Task: estimate the HSE06 result for RuInGa2 [P42/mnm].
Answer: computed Eg 0.0 eV

Task: estimate the r2SCAN result for L12 La3In [Pm-3m].
Answer: net magnetization 0.2 μB per atom

Task: estimate the r2SCAN result for KTlLaNbO5 [P4/nmm].
Answer: cell volume per atom 17 Å³/atom

Task: estimate the r2SCAN result for CsRbAu2O2 [Immm].
Answer: D_calc 6.96 g/cc, energy relative to competing phases 7 meV atom⁻¹ and cohesion energy 3.26 eV per atom

As measured, CrF4 (C2/c) has a volume of 12.42 Å³/atom (diffraction).
Task: estimate the PBE result for chromium tetrafluoride (CrF4) [P42/mnm].
Answer: cell volume per atom 16 Å³/atom

Task: estimate the HSE06 result for Th2N2Se [P-3m1].
Answer: computed Eg (direct) 2.45 eV

Task: estimate the r2SCAN result for MgNi [P4/mmm].
Answer: net magnetization 0.0 μB per atom

Q: What does r2SCAN+rVV10 give for Cs2SnO2F2 [I4/mmm]?
A: The net magnetization is 0.0 μB per atom.

Task: estimate the Boltzmann equation in PET-MAD, on a structure that the potential relaxed and DFT didn't result for Hg2SnSe4 [I-4] (temperature: 300).
Answer: orientationally averaged κph at T = 300 K from the BTE with MLIP force constants 0.76 W/(m K), largest eigenvalue of the κl tensor at 300 K (MLIP + BTE) 0.82 W/(m K), lattice contribution to the thermal conductivity at 300 K, minimized over direction (Boltzmann equation, ML interatomic potential) 0.63 W/(m K), ratio of largest to smallest principal lattice thermal conductivity at 300 K from the phonon Boltzmann equation with a machine-learnt potential 1.31, mean phonon thermal conductivity κph at 300 K for isotopically pure material (Boltzmann transport, machine-learned force field) 0.77 W/(m K) and average phonon broadening relative to mode frequency at 300 K from the BTE with a machine-learning force field 5.4 %

Q: What does PBEsol give for Cs2SrF4 [Cmce]?
A: The D_calc is 4.35 g/cc.

Task: estimate the r2SCAN result for Ta3CP [Cmcm].
Answer: net magnetization 0.0 μB per atom

Q: What does PBE give for U2ReH6 [Fm-3m]?
A: The maximum local magnetic moment is 2.42 μB, the volume magnetization μ0M is 0.83 T, the spin polarization ratio at the Fermi energy (absolute value) is 36 % and the energy change from FM to the most stable non-FM ordering is 106 meV per magnetic atom.

Q: What does r2SCAN+rVV10 give for Si4BiAs5 [P-3m1]?
A: The D_calc is 4.69 g/cc and the cohesion energy is 3.75 eV per atom.

Task: estimate the r2SCAN+rVV10 result for BaGaAlTe4 [P4/nbm].
Answer: bulk modulus K 26 GPa

Task: estimate the PBEsol result for Sc2Al [P63/mmc].
Answer: average linear CTE at 300 K from full quasi-harmonic PBEsol calculations 11.4 ppm/K and absolute ratio of negative- to positive-Grüneisen mode contributions to thermal expansion at 300 K (PBEsol) 0.0 %

Q: What does a study of an altermagnet's splitting in HSE06 (with r2SCAN's k-mesh correction) give for Cu3PtO4 [P2/c] (remark: from a coarse k-mesh)?
A: The HSE06 mean altermagnetic band splitting is 0.043 eV.